Within DFT (PBEsol), ordered Hf0.5Zr0.5O2 (Pc, no. 7) (under biaxial strain of -1% in the (001) plane) is found to have a cell volume per atom of 11 Å³ per atom. Within rVV10, SnS2 (R-3m, no. 166) (under biaxial strain of +1.6% in the (0001) plane) (remark: without LO-TO splitting) is found to have a highest Γ-point phonon frequency of 319 cm-1. As measured, unstrained SnS2 (P-3m1) has a highest zone-centre phonon of 339 cm⁻¹ (single crystal, room-temperature far-infrared reflectivity).